DFT results

crystal; space group; case; expt.; functional; remark; calculated band-gap energy [eV]
La₂P; I4₁/amd; -; -; PBEsol; -; 0.00
CoPtGe2Si2; R-3m; on the lattice of CoNiGe2Si2; -; LDA; -; 0.00
MgB₂GeO₆; R-3; -; -; HSE06; -; 6.62
InSbNAs; R3m; on the lattice of InGaNAs; -; vdW-DF-C09; -; 0.00
NbTa₂Si₆; C222; -; -; MS-B86bl; -; 0.00
Li₂Si; R-3m; -; -; WC; -; 0.00
Au₂SrBa₃O₄Br₂; Cm; -; -; HSE06; -; 3.52
In₄N₃P; Cm; -; -; r²SCAN-L; -; 0.00
zinc blende beryllium oxide; -; at 2 GPa; BeO (wurtzite, P63mc) at ambient pressure: band gap 10.63 eV (77 K, direct); HSE06; -; 8.74
Pb₄SSe₂Te; P4/mmm; +0.5% biaxial strain in the (001) plane; -; r2SCAN; -; 0.43
SnAg₂BeTe₄; I-42m; -; -; HSE06; doubtful; 0.31
MgSb₂; I4₁22; -; -; HSE06; -; 1.40
Ru₂SrSi₂; I4/mmm; -; -; HISS; -; 0.00
B₅N₄Sb; I-4; -; -; r²SCAN+rVV10; -; 2.85
zinc blende ZnTe; -; +0.75% biaxial strain in the (111) plane; unstrained ZnTe (F-43m): band gap 2.39 eV (2 K); LDA; -; 1.23
Li₉NSe₃; Pm-3m; on the lattice of Li9NS3; -; PBEsol; -; 2.11